DFT results

## Au3NbSe2STe (Cm)
GGA-PBEsol results
remark: doubtful
ε_∞ (isotropic average): 9.306
polarization-averaged long-wavelength refractive index: 3.051

## K4Se3S (P3m1)
r2SCAN+D3(BJ) results
ε_∞ (isotropic average): 3.627
polarization-averaged long-wavelength refractive index: 1.905

## Mg2BiSbO6 (R-3)
LDA results
ε_∞ (isotropic average): 4.470
polarization-averaged long-wavelength refractive index: 2.114
birefringence Δn (n_e − n_o): 0.218

## CsRb7Te4 (Pm)
r2SCAN+D3(BJ) results
ε_∞ (isotropic average): 3.663
polarization-averaged long-wavelength refractive index: 1.914

## MgGaAlSeS2Te (P1), ε_biax = -0.8% in the (001) plane
SOGGA results
ε_∞ (isotropic average): 6.093
polarization-averaged long-wavelength refractive index: 2.468

## K3ClBr2 (P-3m1), pressure: 1.5 GPa
LDA results
ε_∞ (isotropic average): 2.643
polarization-averaged long-wavelength refractive index: 1.626
birefringence Δn (n_e − n_o): -0.003

## NaLiCdO2 (C2/m)
r2SCAN+D4 results
ε_∞ (isotropic average): 3.774
polarization-averaged long-wavelength refractive index: 1.943

## GeAl2O4 (Ama2)
r²SCAN results
ε_∞ (isotropic average): 3.114
polarization-averaged long-wavelength refractive index: 1.765

## Sr4ZrPb3O12 (P-1), +1.6% biaxial strain in (010), no Poisson relaxation
GGA-PBEsol results
remark: doubtful
ε_∞ (isotropic average): 5.945
polarization-averaged long-wavelength refractive index: 2.438

## LaBiO2S (P21/m)
GGA-PBEsol results
ε_∞ (isotropic average): 6.738
polarization-averaged long-wavelength refractive index: 2.596

## CsHS (cesium hydrosulfide) (P21/m)
GGA-PBEsol results
ε_∞ (isotropic average): 2.985
polarization-averaged long-wavelength refractive index: 1.728

## Ca4ZnCdAs4 (Cm)
r2SCAN+D3(BJ) results
ε_∞ (isotropic average): 9.193
polarization-averaged long-wavelength refractive index: 3.032

## K6B2AsP3 (P1)
r²SCAN results
ε_∞ (isotropic average): 4.085
polarization-averaged long-wavelength refractive index: 2.021

## Cs3K2LiSb2 (R-3m)
GGA-PBEsol results
remark: doubtful
ε_∞ (isotropic average): 7.017
polarization-averaged long-wavelength refractive index: 2.649

## LuGaF6 (R-3)
EV93 results
ε_∞ (isotropic average): 2.119
polarization-averaged long-wavelength refractive index: 1.456
birefringence Δn (n_e − n_o): 0.008

## Na3LiBe2S4 (Cm)
GGA-PBEsol results
ε_∞ (isotropic average): 4.213
polarization-averaged long-wavelength refractive index: 2.053

## NaScBi2O6 (R3)
r2SCAN+D3(BJ)-ATM results
remark: doubtful
ε_∞ (isotropic average): 5.839
polarization-averaged long-wavelength refractive index: 2.416

## rock-salt barium oxide (Fm-3m), ε_biax = +1.2% in the (001) plane
EV93 results
ε_∞ (isotropic average): 4.001
polarization-averaged long-wavelength refractive index: 2.000
birefringence Δn (n_e − n_o): 0.017
lab value: unstrained BaO (Fm-3m): electronic permittivity 4 (298 K); unstrained BaO (rock-salt, Fm-3m): refractive index 1.98 (at 589 nm)

## ZnP2 (Pna21)
GGA-PBEsol results
ε_∞ (isotropic average): 10.21
polarization-averaged long-wavelength refractive index: 3.196
lab value: ZnP2 (P41212): refractive index 3.28 (single crystal, at 632.8 nm, in the basal plane, 293 K)

## Zn4InGaO7 (P63/mmc), +2.4% biaxial strain in the (0001) plane, other dimensions held
r2SCAN+D3(BJ) results
ε_∞ (isotropic average): 4.262
polarization-averaged long-wavelength refractive index: 2.064

## ZrO2 (P42/nmc)
r²SCAN results
ε_∞ (isotropic average): 5.074
polarization-averaged long-wavelength refractive index: 2.252
birefringence Δn (n_e − n_o): -0.132
lab value: electronic permittivity 4.9 (tetragonal, orientation average); ZrO2 (phase not stated): size of the birefringence 0.07; ZrO2 (tetragonal, P42/nmc): refractive index 2.05 (film, visible region, approximate)

## LaYTl2Te4 (P2/m)
r²SCAN results
remark: doubtful
ε_∞ (isotropic average): 8.401
polarization-averaged long-wavelength refractive index: 2.898

## YInSe3 (R3c)
r2SCAN+D3(BJ) results
ε_∞ (isotropic average): 8.357
polarization-averaged long-wavelength refractive index: 2.891

## KAgCdSeS (P-1)
r2SCAN+D4 results
ε_∞ (isotropic average): 4.689
polarization-averaged long-wavelength refractive index: 2.166